First-principles data

Sb2TeSe2 (R3m) by HSE06+D3 => computed least direct gap 0.47 eV, density 6.53 g/cm³, energy above competing phases 7 meV/atom
Li3HoP2 (P-3m1) by r2SCAN+rVV10 (remark: 4f levels left out) => computed least direct gap 1.46 eV
CaMnTe2 (R-3m) by HSE06 hybrid DFT => computed least direct gap 2.40 eV
CaCd2ZnSe4 (I-4) by HSE06 hybrid DFT => computed least direct gap 2.32 eV, computed band gap with spin-orbit coupling 2.19 eV
Ag2Al2SeS3 (C2) by HSE06 hybrid DFT => computed least direct gap 2.96 eV
ZnTa2O6 (zinc tantalate) (Imm2) by HSE06 hybrid DFT => computed least direct gap 4.57 eV; vs expt.: ZnTa2O6 (Pbcn): band gap 4.36 eV
NOBr (nitrosyl bromide) (P2_1/c) by HSE06 hybrid DFT => computed least direct gap 2.36 eV
Sr2P2S6 (R-3) by HSE06 hybrid DFT => computed least direct gap 4.25 eV
KMnF4 (potassium tetrafluoromanganate(III)) (P4/mmm) by HSE06 hybrid DFT => computed least direct gap 3.82 eV, density 2.94 g/cm³, energy above competing phases 67 meV/atom
TmCu3S3 (R-3) by HSE06 hybrid DFT (remark: 4f levels left out) => computed least direct gap 2.53 eV
LaTa7O19 (lanthanum heptatantalate) (P-6c2) by HSE06 hybrid DFT => computed least direct gap 4.75 eV, density 8.44 g/cm³, energy above competing phases -12 meV/atom
Ge3P4 (P-43m) by r2SCAN meta-GGA => computed least direct gap 0.45 eV
AgMg2GaTe4 (I-42m) by HSE06 hybrid DFT => computed least direct gap 2.15 eV, density 4.73 g/cm³, energy above competing phases 10 meV/atom
Zn3Al2S6 (C2) by HSE06 hybrid DFT => computed least direct gap 3.86 eV
monoclinic AlNbO4 (C2/m) by HSE06 hybrid DFT => computed least direct gap 5.47 eV, density 4.36 g/cm³, energy above competing phases -32 meV/atom
BaCuSiTe3 (Pc) by HSE06 hybrid DFT => computed least direct gap 2.50 eV, density 5.24 g/cm³, energy above competing phases -12 meV/atom; vs expt.: BaCuSiTe3 (monoclinic): density 5.444 g/cm³ (from X-ray cell)
Na2MnO3 (C2/m) by HSE06 hybrid DFT => computed least direct gap 3.95 eV
MgZnTeS (R3m) by HSE06 hybrid DFT => computed least direct gap 2.42 eV, computed band gap with spin-orbit coupling 2.12 eV
stannite-type Cu2ZnSiTe4 by r2SCAN+rVV10 => computed least direct gap 0.60 eV; vs expt.: band gap 1.47 eV (tetragonal)
VSiO4 (I41/amd) by HSE06 hybrid DFT => computed least direct gap 2.85 eV
Ag2CdSnTe3S (Cm) by HSE06 hybrid DFT => computed least direct gap 0.66 eV
Ba2LaTaO6 (C2/m) by HSE06 hybrid DFT => computed least direct gap 5.20 eV, computed band gap with spin-orbit coupling 5.08 eV
Rb4Hf3S14 (C2/c) by HSE06 hybrid DFT => computed least direct gap 2.87 eV
zinc-blende gallium(III) arsenide (F-43m) by HSE06 hybrid DFT => computed least direct gap 1.45 eV; vs expt.: band gap 1.4 eV (cubic, 298 K)
K4Hf5O12 (P-3m1) by HSE06 hybrid DFT => computed least direct gap 4.73 eV, computed band gap with spin-orbit coupling 4.73 eV
orthorhombic barium indate by HSE06 hybrid DFT => computed least direct gap 2.19 eV; vs expt.: optical gap 2.94 eV (at an unstated temperature, by diffuse reflectance spectroscopy, on a polycrystal)
CoRuF6 (R-3) by r2SCAN meta-GGA => computed least direct gap 0.55 eV
chalcopyrite BeSiSb2 (I-42d) by HSE06+D3 => computed least direct gap 1.24 eV, density 5.01 g/cm³, energy above competing phases 62 meV/atom
langasite-type catangasite by HSE06 hybrid DFT => computed least direct gap 5.99 eV, computed band gap with spin-orbit coupling 5.87 eV, density 4.60 g/cm³, energy above competing phases -6 meV/atom; vs expt.: density 4.63 g/cm³ (langasite type, single crystal, 298 K)
Tl4SiS4 (Cc) by HSE06 hybrid DFT => computed least direct gap 2.98 eV, density 5.98 g/cm³, energy above competing phases -25 meV/atom; vs expt.: Tl4SiS4 (monoclinic): density 6.59 g/cm³ (calculated from lattice parameters, X-ray)
MgInGaTe4 (I-4) by HSE06 hybrid DFT => computed least direct gap 1.45 eV
Bi4Te5Se (R-3m) by HSE06 hybrid DFT => computed least direct gap 0.71 eV